Computed values

1. SnSiO<sub>4</sub> (No. 4), at 1.5 GPa: DFT (PBE) CBM effective mass 0.53 m_0
2. Ge<sub>3</sub>Sn<sub>3</sub>N<sub>8</sub> (No. 146): PET-OMAD-S (machine-learned potential) heat of formation 0.1 eV/atom
3. In<sub>2</sub>B<sub>3</sub>As<sub>2</sub>Sb<sub>3</sub> (No. 8): DFT (PBEsol) heat of formation 0.2 eV/atom
4. GeSe, sheet, +1.5% biaxial strain in its plane: HSE06@PBE computed minimum direct energy gap 1.377 eV
5. Ti<sub>2</sub>W<sub>3</sub>Cu (No. 5), at 12 GPa: DFT (PBEsol) lattice constant a 5.045 Å, length of lattice vector b 7.928 Å, c-axis length 4.896 Å, mass density 13.55 g/cm³, mean nearest-neighbour distance 2.588 Å, shortest W–X distance (X in the first shell) 2.579 Å
6. InGaPSb (No. 25): PBE+D3+SOC lowest zone-centre optic mode frequency (negative when imaginary) 54.96 1/cm
7. AlBAs2 (Cm), +1.5% biaxial strain in the (001) plane: DFT (PBEsol) DOS near E<sub>F</sub> (about ±0.4 eV) 0.164 states/eV per atom, E<sub>strained</sub> − E<sub>unstrained</sub> 3.011 meV/atom, mean in-plane stress σ<sub>∥</sub> (positive = tensile) 1.618 GPa
8. L12 Fe<sub>3</sub>Ge: PET-OMat-S (machine-learned potential) atomic volume 12 Å^3/atom [experiment: Fe3Ge (P63/mmc): volume = 12.21 Å³/atom (diffraction)]
9. α-Pt<sub>2</sub>Si: DFT (PBE) lattice constant a 3.969 Å, c-axis length 6.019 Å, mass density 14.65 g/cm³, mean nearest-neighbour distance 2.491 Å, shortest Si–X distance (X in the first shell) 2.491 Å, maximum distance from Si to its first-shell neighbors 2.491 Å [experiment: a = 3.933, c = 5.91 Å (α, ZrH2 type, at 34 at.% Si), density = 15.196 g/cm³ (α, ZrH2 type, at 34 at.% Si, X-ray density)]
10. WCo (No. 187), on the lattice of WRu: DFT (PBEsol) (remark: without LO-TO splitting) highest phonon wavenumber at q = 0 (without LO–TO splitting) 142 1/cm
11. Ru<sub>4</sub>GeSi<sub>3</sub> (No. 146), +1.5% biaxial strain in the (0001) plane: DFT (PBEsol) E<sub>strained</sub> − E<sub>unstrained</sub> 7.974 meV/atom, mean in-plane stress σ<sub>∥</sub> (positive = tensile) 6.401 GPa
12. Li<sub>12</sub>CrMoN<sub>8</sub> (No. 115): DFT (PBEsol) heat of formation -0.8 eV/atom
13. PtCuAl (F-43m): DFT (PBEsol) DOS near E<sub>F</sub> (about ±0.2 eV) 0.407 states/eV per atom, average v<sub>F</sub> 8.935 10⁵ m/s
14. PbSn (No. 123): r²SCAN+rVV10 atomic volume 30 Å^3/atom
15. La<sub>2</sub>Pd<sub>2</sub>GaAs (No. 44): SevenNet-0 (machine-learned potential) heat of formation -1.0 eV/atom
16. InTaO4 (Cmc21), on the lattice of TlTaO4: HSE06@PBE computed band gap 2.9 eV